Simulation summary

Q: What does PET-OMAD-S (machine-learned potential) give for RhCu<sub>5</sub>Al<sub>2</sub> [R-3m]?
A: The formation energy per atom is -0.24 eV atom⁻¹.

Q: What does PBE give for PbSiC<sub>2</sub> [P3m1] (under biaxial strain of -1.5% in the (10-10) plane) (remark: without LO-TO splitting)?
A: The highest Γ-point phonon frequency is 807 cm^-1.

Task: estimate the PBEsol result for NaMnH<sub>4</sub> [Cmmm].
Answer: mean density of states in a window of roughly ±0.2 eV centred on E<sub>F</sub> 0.205 states/eV per atom, spin polarisation near the Fermi level -69.50 % and largest atomic spin magnetic moment 2.837 Bohr magnetons

Q: What does PBE give for a 2D form of RhO<sub>2</sub>?
A: The mean density of states in a window of roughly ±0.2 eV centred on E<sub>F</sub> is 0.990 states/eV per atom.

As measured, RuSb2 (Pnnm) has a volume of 21.05 Å³/atom (diffraction).
Q: What does PET-OMAD-S (machine-learned potential) give for marcasite-type RuSb<sub>2</sub> [Pnnm]?
A: The cell volume per atom is 21.0 Å3/atom.

Task: estimate the PBEsol result for Hg<sub>5</sub>Se<sub>2</sub>Te<sub>3</sub> [R3m] (under biaxial strain of +2% in the (001) plane).
Answer: strain energy 5.979 meV atom⁻¹ and mean in-plane stress σ<sub>∥</sub> (positive = tensile) 1.424 GPa

Q: What does PBEsol give for HgZnO2 [P3m1]?
A: The cell volume per atom is 14.1 Å3/atom.

Task: estimate the SevenNet-0 (machine-learned potential) result for Cu<sub>4</sub>GeSiO<sub>8</sub> [I-4] (remark: doubtful: it relaxed to a cell whose proportions differ from the given one's by over 8%).
Answer: bulk modulus B<sub>0</sub> 112 GPa

Task: estimate the rev-vdW-DF2 result for Ge<sub>8</sub>S<sub>2</sub>Se<sub>5</sub>Te [Pm] (+2% strain along [100], no Poisson relaxation).
Answer: mean nearest-neighbour distance 2.552 Å, shortest Te–X distance (X in the first shell) 2.758 Å and d<sub>max</sub> from Te to its first coordination shell 2.791 Å

Q: What does PBE give for SnWO<sub>5</sub> [Pm] (at 20 GPa)?
A: The cell volume per atom is 12.0 Å3/atom.

Task: estimate the WC result for Nb2W2S3Se5 [P3m1].
Answer: mean density of states in a window of roughly ±0.4 eV centred on E<sub>F</sub> 0.370 states/eV per atom

In the lab, MoP (P-6m2) shows a volume of 14.35 Å³/atom (diffraction).
Task: estimate the WC result for MoP [P-6m2].
Answer: cell volume per atom 14.3 Å3/atom

Task: estimate the PBE result for NaCr<sub>4</sub>Bi<sub>12</sub> [Immm].
Answer: cell volume per atom 29.4 Å3/atom

Q: What does SevenNet-0 (machine-learned potential) give for SrCd2As2 [P-3m1] (remark: without LO-TO splitting)?
A: The highest Γ-point phonon frequency is 150 cm^-1.

Task: estimate the PBEsol result for Ni<sub>3</sub>Ag<sub>3</sub>Sn<sub>2</sub> [Pmm2].
Answer: theoretical density 10.01 g/cm^3, mean nearest-neighbour distance 2.657 Å, length of lattice vector a 4.408 Å, unit-cell edge length b 5.589 Å, c-axis length 4.962 Å and mean distance between the silver site and the 12 closest atoms 2.808 Å

Task: estimate the WC result for TiSe [P6<sub>3</sub>/mmc] (under biaxial strain of -1.2% in the (0001) plane).
Answer: mean density of states in a window of roughly ±0.2 eV centred on E<sub>F</sub> 0.510 states/eV per atom

Task: estimate the PBE+SOC result for a sheet of GeSe2 (on the lattice of GeS2).
Answer: ionization potential (IP) 4.37 eV

Task: estimate the PBE result for Co<sub>3</sub>CuGa [P2<sub>1</sub>3].
Answer: total magnetic moment per atom 0.80 μ_B/atom

Task: estimate the PBEsol result for NbReS2Se2 [P-6m2].
Answer: total magnetic moment per atom 0.05 μ_B/atom

Q: What does PBE give for Ba<sub>2</sub>TiPbO<sub>6</sub> [Fm-3m]?
A: The calculated band-gap energy is 1.37 eV.

Q: What does PET-OMat-S (machine-learned potential) give for hexagonal Na<sub>3</sub>Sb [P6<sub>3</sub>/mmc]?
A: The elastic constant C<sub>44</sub> is 7.26 GPa, the ν (Hill average) is 0.245, the polycrystalline longitudinal sound velocity is 3.506 km/s, the polycrystalline shear wave velocity is 2.037 km/s and the Debye temperature from elastic constants is 216.8 K.

Experimentally, LiCl (Fm-3m) has a highest zone-centre phonon of 201 cm⁻¹ (film, far-infrared transmission).
Task: estimate the MACE-MPA-0+D3(BJ) (machine-learned potential) result for LiCl [P63mc] (remark: without LO-TO splitting).
Answer: highest Γ-point phonon frequency 375 cm^-1

Task: estimate the PBEsol result for Ta<sub>2</sub>Cl [C2/m].
Answer: softest optical mode frequency at q = 0 (negative if unstable) -104.2 cm^-1

Task: estimate the PBE result for HgMgSeTe [R3m].
Answer: theoretical density 5.620 g/cm^3, mean nearest-neighbour distance 2.719 Å, length of lattice vector a 4.493 Å, c-axis length 21.87 Å and mean distance between the magnesium site and the 4 closest atoms 2.712 Å